| Compound | Symmetry | System | measured | Functional | Remark | Result |
|---|---|---|---|---|---|---|
| CdI2-type tin(IV) selenide | - | -1% biaxial strain in the (0001) plane | unstrained SnSe2 (P-3m1): volume 25.73 Å³/atom (diffraction) | vdW-DF | - | volume 30.0 Å³ per atom |
| LaTeCl | P4/nmm | -2.4% uniaxial strain along [110] | - | PBE0 | - | calculated band gap 1.72 eV |
| Mn3SnN | Pm-3m | on the lattice of Mn3GaN | unstrained Mn3SnN (T1 tetragonal (c/a > 1)): ordered moment 3.5 μB (for Mn, Mn(III) site, approximate, preliminary data, neutron diffraction) | HSE | doubtful: the run may have ended in a false, metastable or unconverged electronic or spin state | largest spin moment on one atom 0.843 μB |
| NbPb2ScO6 | Amm2 | -1.5% biaxial strain in the (001) plane, other dimensions held | - | r²SCAN | doubtful | mean electron mass 1.01 electron masses |
| YScGa2O6 | P-3m1 | +3% biaxial strain in the (10-10) plane, other dimensions held | - | r²SCAN | - | mean distance to the nearest neighbour 2.023 Å; shortest distance from Ga to its first shell of neighbours 1.962 Å; longest distance from Ga to its first shell of neighbours 2.001 Å |
| ordered Hf0.5Zr0.5N | P4/mmm | +2% biaxial strain in the (001) plane | - | GGA-PBEsol | - | density of states within about 0.2 eV of the Fermi level 0.311 states/eV per atom; mean Fermi velocity 10.21 10⁵ m/s; energy relative to the unstrained cell 19.00 meV/atom; mean in-plane stress, positive in tension 12.18 GPa |
| Al4In2N3Sb3 | P3m1 | - | - | rVV10 | - | volume 19.8 Å³ per atom |
| Sn3HfS6Se2 | Cm | - | - | MACE-MPA-0 (machine-learned potential) | - | lowest optical phonon at the zone centre (negative if imaginary) 50.17 cm⁻¹ |
| SnBaSO6 | F-43m | - | - | MACE-MPA-0 (machine-learned potential) | - | shear modulus (Hill average) 87.37 GPa; Young's modulus (Hill average) 210.8 GPa; elastic constant C11 219.0 GPa; elastic constant C12 70.08 GPa; elastic constant C44 97.24 GPa; Poisson's ratio (Hill average) 0.206 |
| BaHfFe2Si2 | P4mm | -1.6% biaxial strain in the (100) plane | - | SevenNet-0 (machine-learned potential) | - | energy relative to the unstrained cell 3.611 meV/atom; mean in-plane stress, positive in tension -1.841 GPa |
| NiB | P63/mmc | +2% biaxial strain in the (0001) plane | - | RPBE | - | density of states within about 0.2 eV of the Fermi level 0.576 states/eV per atom; mean Fermi velocity 3.599 10⁵ m/s; energy relative to the unstrained cell 5.071 meV/atom; mean in-plane stress, positive in tension 5.041 GPa |
| SnReSe4 | P2/m | - | - | rev-vdW-DF2 | - | density 7.395 g/cm³; mean distance to the nearest neighbour 2.556 Å; lattice constant a 5.574 Å; lattice constant b 3.631 Å; lattice constant c 6.898 Å; β of the conventional cell 92.87 ° |
| B2 RuV | Pm-3m | - | - | GGA-PBE | - | density of states within about 0.2 eV of the Fermi level 1.615 states/eV per atom |
| gamma′-Ni2Fe2N | - | -1.2% biaxial strain in the (001) plane | - | MACE-MPA-0 (machine-learned potential) | - | energy relative to the unstrained cell 2.137 meV/atom; mean in-plane stress, positive in tension -2.814 GPa |
| Zr2GeSiTe8 | Pmmm | - | - | GGA-PBE | - | density of states within about 0.4 eV of the Fermi level 0.636 states/eV per atom |
| Sn2CdPb3S6 | Cmmm | -1.5% biaxial strain in the (100) plane | - | GGA-PBEsol | - | energy relative to the unstrained cell 5.929 meV/atom; mean in-plane stress, positive in tension -2.629 GPa |